monoclinic magnesium zinc oxide Mg4Zn3O7 [C2/m] by PBE => unit cell dimension a 9.609 Å, unit-cell edge length b 4.280 Å, c lattice constant 6.771 Å
cubic Au-Ga compound AuGa2 [Fm-3m] by PBE => unit cell dimension a 6.209 Å, ρ_calc 9.334 g/cm^3, avg. NN distance rNN 2.689 Å, minimum nearest-neighbour distance 2.689 Å; vs experimental value: a = 6.055 Å (4.2 K)
Sb2Se3 [Pnma], Ti substituting for Sb (6-fold site), 6.25% Ti by PBE+D3(BJ) => unit cell dimension a 11.54 Å, unit-cell edge length b 3.991 Å, c lattice constant 11.12 Å, mean dopant–neighbour distance over the 6 closest atoms 2.684 Å, per-atom volume change ΔV/V0 -2.836 %
trigonal NbWS2Se2 [P3m1], Cr atom occupying a W lattice site, 1 of 4 replaced by rev-vdW-DF2 (remark: doubtful) => unit cell dimension a 3.299 Å, c lattice constant 12.52 Å, mean dopant–neighbour distance over the 6 closest atoms 2.422 Å, per-atom volume change ΔV/V0 -1.025 %